Simulation summary

orthorhombic Al2O5Zr (space group #63)
functional: rigid-ion Morse (force field)
bulk modulus B: 200 GPa

orthorhombic GaP (space group #42)
functional: rev-vdW-DF2
remark: without LO-TO splitting
highest optical phonon frequency at Γ: 427 cm^-1
experiment: GaP (zinc blende, F-43m): highest zone-centre phonon = 367 cm⁻¹ (Raman spectroscopy)

alpha-CaH2, -2.4% biaxial strain in the (010) plane, other dimensions held
functional: PBE+D3(BJ)
strain energy: 5.057 meV per atom
direction-averaged in-plane stress σip (positive for tension): -3.091 GPa

antiperovskite La3InN (space group Pm-3m)
functional: r2SCAN
atomic volume: 27.1 Å^3/atom
experiment: volume = 26.96 Å³/atom (diffraction)